DFT results

Crystal; Symmetry; System; Theory; Result; measured
C₁₀H₁₂N₂S₄; P-1, #2; -; r²SCAN+D3(BJ); calculated Eg^dir 3.198 eV; -
ZrS₂; P6₃mc, #186; -; HSE06+D3; "calculated Eg^dir 2.572 eV; hole effective mass (harmonic mean over directions) 0.834 m₀"; -
R-Nb₂O₅; -; +2% biaxial strain parallel to (010); DFT-HSE06; "calculated Eg^dir 4.451 eV; hole effective mass (harmonic mean over directions) 1.924 m₀; elastic strain energy 8.289 meV atom⁻¹; average in-plane normal stress (+ tensile, − compressive) 4.750 GPa"; unstrained Nb2O5 (orthorhombic, Pbam): band gap = 3.5 eV
Mg₂SnBeSe₄; C2/m, #12; -; r²SCANh; calculated Eg^dir 2.079 eV; -
SnSSe; P6₃mc, #186; +2% biaxial strain parallel to (0001); DFT-HSE06; calculated Eg^dir 1.673 eV; -
Cs₂LiRhF₆; P-3m1, #164; -; DFT-HSE06; calculated Eg^dir 4.800 eV; -
HI₃; P2₁/m, #11; external pressure of 1.5 GPa; sX-LDA; calculated Eg^dir 0.981 eV; -
WSSe; P3m1, #156; +1.5% (0001) biaxial strain, out-of-plane dimension fixed; N12-SX; calculated Eg^dir 0.914 eV; WSSe (alloy, P63/mmc): optical gap = 1.77 eV (1 layer, micro-photoluminescence peak)
ordered Ge₀.₂Sn₀.₈S₁.₄Se₀.₆; P3m1, #156; -; r²SCAN+rVV10; calculated Eg^dir 0.851 eV; -
Sr₂CuInO₃S; P4/nmm, #129; -; DFT-HSE06; "calculated Eg^dir 2.007 eV; median energy of optical transitions 8.165 eV"; band gap = 2.29 eV (powder, diffuse reflectance)
C₂F₆Hg₂O₆S₂; P-1, #2; -; mBJ; calculated Eg^dir 4.686 eV; -
C14H14Cl2N2O4Pt; C2/c; at 4.5 GPa; r²SCAN+D3(BJ); calculated Eg^dir 2.419 eV; -
Sr₂YBiO₂Te₃; Cm, #8; -2.4% biaxial strain parallel to (001); DFT-HSE06; "calculated Eg^dir 2.416 eV; elastic strain energy 8.563 meV atom⁻¹; average in-plane normal stress (+ tensile, − compressive) -2.060 GPa"; -
ordered AlAs₀.₈Sb₀.₂; I-4, #82; -; DFT-HSE06; "calculated Eg^dir 2.413 eV; VRH shear modulus G 41.79 GPa; E_VRH 105.0 GPa; elastic stiffness coefficient c11 119.2 GPa; elastic stiffness coefficient c12 43.53 GPa; elastic stiffness coefficient c13 52.40 GPa"; -
C₆H₇FO₃; P1, #1; external pressure of 2 GPa; rVV10; calculated Eg^dir 4.800 eV; -
perovskite CdTiO₃; Pnma, #62; -; M06-2X; calculated Eg^dir 7.240 eV; band gap = 2.8 eV (powder, diffuse reflectance)
CdHg3S4; R3m; -2.4% uniaxial strain along [11-20]; DFT-HSE06; calculated Eg^dir 0.656 eV; -
C₁₀H₂I₂O₂S₂; P2₁/c, #14; external pressure of 3 GPa; rVV10; calculated Eg^dir 0.475 eV; -
YInPb₂O₇; Imma, #74; in the unit cell of YInRu₂O₇; DFT-HSE06; calculated Eg^dir 2.374 eV; -
Pb₂MgSe₃; Immm, #71; +2% biaxial strain parallel to (001); DFT-r2SCAN; calculated Eg^dir 1.460 eV; -
C₁₁H₂₀N₂O₃; P1, #1; external pressure of 4 GPa; HSE06+D3(BJ); calculated Eg^dir 6.395 eV; -
Al₇Sb₅As₂; R3m, #160; +2% biaxial strain parallel to (0001); DFT-r2SCAN; calculated Eg^dir 0.728 eV; -
ZrSn₂O₆; P-31m, #162; -; DFT-PBEsol; calculated Eg^dir 3.097 eV; -
CdSn₂O₂Cl₂; C2/m, #12; -; DFT (LDA); calculated Eg^dir 2.084 eV; -